Benchmark for cubic perovskite CsSrF3

### Lattice constant a
| source | value | notes |
|---|---|---|
| LDA | 4.653 Å | calculated |
| HSE06 | 4.788 Å | calculated |
| r2SCAN | 4.764 Å | calculated |
| PBE | 4.829 Å | calculated |
| PBEsol | 4.737 Å | calculated |
| experiment | 4.75 Å | - |